Compound  Space group  Case  experimental value  Functional  Remark  Theoretical band gap [eV]
ZrSnS₄  P2/m, no. 10  nanosheet, 2 layers  -  B3LYP  -  1.44
RbF  Fm-3m  (001) surface, 16.4 Å film  bulk RbF (Fm-3m): band gap = 10.4 eV  RPBE  -  4.75
orthorhombic MgSiN₂  Pna2₁, no. 33  -  band gap = 5.6 eV (wurtzite-type superstructure, orthorhombic, powder, X-ray absorption and emission spectroscopy)  PBE+D3  -  4.13
Al₆AsP₃Sb₂  C2, no. 5  -  -  DFT (PBEsol)  -  0.88
ZrTiO4  P2/c  -  ZrTiO4 (alloy, Pbcn): band gap = 3.65 eV (diffuse reflectance at room temperature)  HSEsol  -  4.22
Ru₂Pt  Immm, no. 71  (001) facet, 4.1 Å film  -  DFT-LDA  -  0.00
CaMg₂Bi₂  P3̄m1, no. 164  -  -  DFT (r2SCAN)  -  1.05
TiGe₂O₆  C2, no. 5  -  -  PBEsol+U  -  3.91
In₃P₂As  Imm2, no. 44  (010) facet, 18.9 Å film  -  HSE06@PBE  -  1.19
CdCl2  P-4m2  sheet, 5 layers  bulk CdCl2 (phase not stated): band gap = 6.7 eV (35 K, approximate, onset of interband transition above exciton peak, reflectance)  PBE0@PBE  doubtful: the cell may not be fully relaxed  5.21
L12 Ni3Pt  Pm-3m  -  -  DFT (PBEsol)  -  0.00
OsSnS  Pmn2₁, no. 31  (100) facet, 7.6 Å film  -  DFT (PBE)  doubtful: the gap is so narrow that the bands may be crossed or inverted  0.04